Computed values

[GGA-PBEsol] Hf5In11 in P4mm, using the Ti5In11 cell parameters: calculated band gap = 0.00 eV
[LDA (VWN)] FeInMn6O2 in Fm-3m: calculated band gap = 0.00 eV
[GLLB-SC] 3R-AgInO2, under biaxial strain of -3% in the (11-20) plane: calculated band gap = 1.44 eV [experimental value: unstrained AgInO2 (R-3m): optical gap 1.9 eV (optical onset)]
[GGA-PBEsol] Cd2SrTe4Y in P2/m: calculated band gap = 0.00 eV
[HSEsol] Ru6BSi2 in P-62m: calculated band gap = 0.00 eV
[DD-RSH-CAM] C14H12N2O4 in P-1, under biaxial strain of +0.8% in the (001) plane: calculated band gap = 5.82 eV
[r²SCAN] Ga3Zn in P4/mmm, uniaxial strain ε = +0.5% along [110]: calculated band gap = 0.00 eV
[GW (G₀W₀@HSE06)] Au5ScS4 in P-1: calculated band gap = 0.86 eV